ZnCu$_{2}$LiSc$_{4}$ in R$\bar{3}$m, #166 was studied in GGA-PBEsol, where its density of states within about 0.2 eV of the Fermi level equals 0.993 states/eV per atom, its shear modulus (Hill average) equals 35.91 GPa, its Young's modulus (Hill average) equals 93.11 GPa, its elastic constant C11 equals 132.6 GPa, its elastic constant C12 equals 52.81 GPa and its elastic constant C13 equals 45.49 GPa.
Within GGA-PBEsol, GaNaCs$_{2}$Br$_{6}$ in Fm$\bar{3}$m, #225 is found to have a Poisson's ratio (Hill average) of 0.268, a longitudinal speed of sound in a polycrystal of 2.764 km/s, a transverse speed of sound in a polycrystal of 1.556 km/s and an elastic Debye temperature of 162.4 K.
chalcopyrite MgSiP$_{2}$ was studied in HSE06 hybrid DFT, where its lattice constant a equals 5.711 Å, its lattice constant c equals 10.17 Å, its density equals 2.290 g/cm³, its mean distance to the nearest neighbour equals 2.320 Å, its shortest distance from P to its first shell of neighbours equals 2.247 Å and its longest distance from P to its first shell of neighbours equals 2.247 Å. Experimentally, it has a = 5.721 Å (chalcopyrite, 298 K) and a density of 2.29 g/cm³ (chalcopyrite, from lattice constants).
Within AM05, Ga$_{2}$Ni$_{4}$FeMn in P4/mmm, #123 (+3% uniaxial strain parallel to [001]) is found to have a spin polarisation near the Fermi level of -51.57 % and a largest spin moment on one atom of 3.277 μB.
Within GGA-PBEsol, Al$_{5}$Co$_{2}$Ta in I4/mmm, #139 (pressurized to 6 GPa) is found to have a volume of 13.0 Å³ per atom.
Within r2SCAN-L, Al$_{2}$Ga$_{3}$PSb$_{4}$ in R3m, #160 is found to have a density of states within about 0.2 eV of the Fermi level of 0.037 states/eV per atom.
Within rVV10, C$_{10}$H$_{2}$F$_{4}$O$_{2}$S in P$\bar{1}$, #2 is found to have an energy of formation of -0.50 eV per atom.
Within r2SCAN meta-GGA, Zn$_{3}$Sb$_{2}$ in C2/m, #12 ((010) plane strained biaxially by +2.4%, remaining dimensions unchanged) (remark: doubtful: the average over energy may be far from the value at the Fermi level itself, and can even change the other way) is found to have a density of states within about 0.2 eV of the Fermi level of 0.025 states/eV per atom.
Ru$_{5}$AgCo$_{4}$ in P4/mmm, #123 (+2% strain along [100], no Poisson relaxation) was studied in r2SCAN meta-GGA (remark: doubtful), where its energy relative to the unstrained cell equals 4.412 meV/atom and its uniaxial stress, positive in tension equals 4.463 GPa.
La$_{2}$AsBi in P4/mmm, #123 was studied in LDA (VWN)+SOC, where its theoretical band gap equals 0.00 eV.
Cu$_{2}$GeTe$_{3}$ in Immm, #71 was studied in PET-MAD-S 1.6 (machine-learned potential), where its bulk modulus equals 67 GPa.
Sr2TeI2 in R-3m was studied in HSE06+D3, where its elastic constant C33 equals 14.43 GPa, its elastic constant C44 equals 4.19 GPa and its Poisson's ratio (Hill average) equals 0.266.
C$_{8}$H$_{7}$NSe$_{2}$ in P2$_{1}$, #4 was studied in rVV10, where its mean electron mass equals 5.34 electron masses.
C$_{6}$N$_{6}$S$_{3}$ in P2$_{1}$/m, #11 was studied in HSE06+D3(BJ) (remark: doubtful), where its hole mass (harmonic mean over directions) equals 3.009 m_e.
1T-TiS$_{2}$ in P$\bar{3}$m1, #164 (-2% uniaxial strain parallel to [0001]) was studied in DFT-LDA, where its theoretical band gap equals 0.00 eV. Experiment gives TiS2 (P-3m1) a band gap of 0.3 eV (give or take 0.1, an indirect gap, at an unstated temperature, by angle-resolved photoemission, on a nearly stoichiometric sample).
Within DFT-LDA, HfBaSb$_{2}$O$_{8}$ in C2/m, #12 is found to have a theoretical band gap of 2.55 eV.
SnSc$_{2}$N$_{3}$ in P$\bar{3}$m1, #164 was studied in r2SCAN meta-GGA, where its density of states within about 0.2 eV of the Fermi level equals 0.226 states/eV per atom.
InCuSeS in C2, #5 (P1 ordering, 50% unlike pairs) was studied in r2SCAN+SOC (remark: doubtful: it includes the strain energy of another functional's geometry), where its energy relative to the Cc order equals 67.76 meV/atom.
Within EAM (force field), PdNiCo$_{3}$Fe$_{5}$ in Cm, #8 (+1.5% uniaxial strain parallel to [010]) is found to have a volume of 11.8 Å³ per atom.
CuSc$_{3}$O in Cmcm, #63 was studied in SOGGA, where its density of states within about 0.2 eV of the Fermi level equals 0.875 states/eV per atom.
Within GGA-PBEsol, Cd2Al3GaSe8 in C2 is found to have an energy of formation of -0.72 eV per atom.
Within r2SCAN meta-GGA, Sr2AlNbO6 in Fm-3m (remark: doubtful) is found to have a hole mass (harmonic mean over directions) of 1.167 m_e.
Be2Ge2PSbAs2 in Pm (P1 order with 50% unlike pairs) was studied in r2SCAN+rVV10 (remark: doubtful: it includes the strain energy of another functional's geometry), where its energy of formation equals -0.12 eV per atom.
TiPbO$_{3}$ in R3m, #160 (lattice fixed to that of PbHfO$_{3}$) was studied in DSH, where its theoretical band gap equals 4.50 eV.